## EuPdGe$_{3}$ [I4mm], (100) face, 8.9 Å film
PBEsol results
magnetic moment: 1.36 μ_B/atom

## MnFe$_{2}$Ni$_{2}$ [P4/mmm], (110) face, 5.2 Å film
PBEsol results
remark: doubtful
magnetic moment: 1.84 μ_B/atom

## SrVZnF$_{6}$ [P312], (11$\bar{2}$0) face, 5.4 Å film
r²SCAN results
magnetic moment: 0.33 μ_B/atom

## Fe16InGa [C2/m]
PBEsol results
magnetic moment: 1.89 μ_B/atom

## NbRhCoGa [F$\bar{4}$3m], (110) face, 8.6 Å film
BEEF-vdW results
magnetic moment: 0.08 μ_B/atom

## NbMnCoGa, (110) film, about 10 Å thick, with Rh for the outermost Co
PBEsol results
magnetic moment: 0.23 μ_B/atom

## Fe$_{2}$Al [I4$_{1}$/amd], (110) face, 5.0 Å film
HISS results
magnetic moment: 1.91 μ_B/atom

## Ni$_{2}$P$_{2}$O$_{7}$ [C2/m]
sX-LDA results
remark: not the ground state
magnetic moment: 0.36 μ_B/atom

## Ti$_{4}$Co$_{3}$Pd [R$\bar{3}$m]
PBEsol results
magnetic moment: 0.18 μ_B/atom

## RbCoBiCl$_{6}$ [P312], (11$\bar{2}$0) face, 10.0 Å film
r2SCAN+rVV10 results
magnetic moment: 0.33 μ_B/atom

## Hf$_{6}$MnAsP [P$\bar{6}$]
MS-B86bl results
magnetic moment: 0.17 μ_B/atom

## SmScGe [I4/mmm]
HSE06 results
magnetic moment: 2.00 μ_B/atom
measured: saturation moment per atom 0.06667 μB (approximate)